Calculated properties

CdAuSb (F-43m), +2.4% uniaxial strain along [001] by DFT (PBE) => density 9.594 g/cm³, mean distance to the nearest neighbour 2.895 Å, shortest distance from Au to its first shell of neighbours 2.895 Å, longest distance from Au to its first shell of neighbours 2.895 Å, mean transverse strain -0.995 %
Zn3Cd5Te8 (Cm) by DFT (PBE) => density 5.547 g/cm³, mean distance to the nearest neighbour 2.741 Å, lattice constant a 29.82 Å, lattice constant b 4.545 Å, lattice constant c 7.890 Å, β of the conventional cell 95.17 °
Cd6SSe2Te3 (P3m1) by r2SCAN meta-GGA => density 5.505 g/cm³, mean distance to the nearest neighbour 2.690 Å, lattice constant a 4.458 Å, mean distance from the Cd site to its 4 nearest neighbours 2.735 Å
GaB3N3P (Pmm2) by PBE+D3(BJ) => density 3.129 g/cm³, mean distance to the nearest neighbour 1.550 Å, lattice constant a 2.805 Å, lattice constant b 6.551 Å, lattice constant c 5.059 Å, mean distance from the Ga site to its 3 nearest neighbours 1.814 Å
In3Y2Cd3 (P-6m2) by DFT (PBEsol) => density 6.927 g/cm³, mean distance to the nearest neighbour 2.981 Å, lattice constant a 5.118 Å, lattice constant c 9.084 Å, mean distance from the Cd site to its first shell of neighbours 3.244 Å
SnZnN2 (P-6m2) by PBE+D3(BJ) => density 5.962 g/cm³, mean distance to the nearest neighbour 1.990 Å, lattice constant a 3.447 Å, lattice constant c 5.741 Å, mean distance from the Sn site to its 3 nearest neighbours 1.990 Å
CrMn2Si (Fm-3m) by DFT (PBEsol) => density 7.443 g/cm³, mean distance to the nearest neighbour 2.396 Å, lattice constant a 5.534 Å, mean distance from the Cr site to its 8 nearest neighbours 2.396 Å
hexagonal CdTe by DFT (PBE) => density 5.494 g/cm³, mean distance to the nearest neighbour 2.865 Å, lattice constant a 4.675 Å, lattice constant c 7.665 Å, mean distance from the Te site to its 4 nearest neighbours 2.867 Å [experimental value: density = 5.9 g/cm³ (wurtzite, 300 K), a = 4.6, c = 7.5 Å (wurtzite)]
Co4WMo (P-6m2) by r2SCAN meta-GGA => density 12.20 g/cm³, mean distance to the nearest neighbour 2.430 Å, lattice constant a 4.630 Å, lattice constant c 7.560 Å, mean distance from the Mo site to its 16 nearest neighbours 2.743 Å
PbAs2CSe5 (P3m1) by rev-vdW-DF2 => density 6.424 g/cm³, mean distance to the nearest neighbour 2.652 Å, lattice constant a 3.804 Å, lattice constant c 15.76 Å, mean distance from the Pb site to its 6 nearest neighbours 3.024 Å
tetradymite-type Sb2SeTe2 (R-3m) by PBE+D3(BJ) => density 6.462 g/cm³, mean distance to the nearest neighbour 2.987 Å, lattice constant a 4.189 Å, lattice constant c 29.31 Å, mean distance from the Sb site to its 6 nearest neighbours 2.990 Å [experimental value: a = 4.178, c = 29.896 Å (rhombohedral tetradymite, 300 K, hexagonal setting, powder XRD)]
Si2NbTa2C5 (Imm2) by r2SCAN meta-GGA => density 9.291 g/cm³, mean distance to the nearest neighbour 2.080 Å, lattice constant a 3.029 Å, lattice constant b 4.371 Å, lattice constant c 15.42 Å, mean distance from the Si site to its 6 nearest neighbours 2.093 Å
ReMoW2S8 (Pm) by PBE+D3(BJ) => density 7.107 g/cm³, mean distance to the nearest neighbour 2.402 Å, lattice constant a 5.674 Å, lattice constant b 3.172 Å, lattice constant c 11.85 Å, β of the conventional cell 96.70 °
NbTaO5 (Cm) by r2SCAN meta-GGA => density 4.850 g/cm³, mean distance to the nearest neighbour 1.861 Å
VNa4SiF12 (R-3m) by DFT (PBEsol) => density 2.974 g/cm³, mean distance to the nearest neighbour 1.973 Å, lattice constant a 5.393 Å, lattice constant c 26.53 Å, mean distance from the V site to its 6 nearest neighbours 1.842 Å
Li2AgPb (F-43m) by DFT (PBEsol) => density 7.484 g/cm³, mean distance to the nearest neighbour 2.873 Å, lattice constant a 6.634 Å, mean distance from the Pb site to its 8 nearest neighbours 2.873 Å [experimental value: a = 6.678 Å (Li2EX series)]